According to r2SCAN-L, V<sub>2</sub>Fe (space group P-3m1) (under 7.5 GPa pressure) has a volume of 11.7 Å³ per atom. According to PET-OMat-S (machine-learned potential), AlGaSb<sub>2</sub> (space group P-4m2) has a volume of 30.1 Å³ per atom. In the lab, CaMgSn (Pnma) shows a volume of 26.68 Å³/atom (diffraction). At the PET-OMAD-S (machine-learned potential) level, CaMgSn (space group Pnma) shows a volume of 26.2 Å³ per atom. Experiment gives unstrained TiNBr (Pmmn) a volume of 18.26 Å³/atom (diffraction). According to rVV10, TiNBr (space group R-3m) (uniaxially strained by -1% along [11-20]) has a volume of 16.5 Å³ per atom. At the r2SCAN-L level, Ni<sub>2</sub>Ga<sub>2</sub>Sn (space group P-3m1) (-1.5% (0001) biaxial strain) shows a volume of 15.1 Å³ per atom. At the SevenNet-0 (machine-learned potential) level, SnAu2Sb (space group Pm) shows a volume of 23.1 Å³ per atom. At the AM05 level, Si<sub>3</sub>C (space group Pmn2<sub>1</sub>) shows a volume of 14.6 Å³ per atom. At the PBEsol level, InGaZnO<sub>4</sub> (space group R3m) (uniaxially strained by -1.5% along [11-20]) shows a volume of 11.6 Å³ per atom. According to PET-MAD-S 1.6 (machine-learned potential), Ca4AsSeSCl (space group I-4m2) (-1% uniaxial strain along [100]) has a volume of 25.1 Å³ per atom. At the HISS+SOC level, Mg<sub>4</sub>SSe<sub>2</sub>Te (space group R3m) shows a volume of 26.9 Å³ per atom. According to MACE-MPA-0 (machine-learned potential), Y<sub>3</sub>Ag (space group P4/mmm) has a volume of 28.7 Å³ per atom. In experiments on MnPt3 (Pm-3m), the volume is 14.83 Å³/atom (diffraction). At the HSE06 level, L12 MnPt3 (space group Pm-3m) shows a volume of 15.1 Å³ per atom.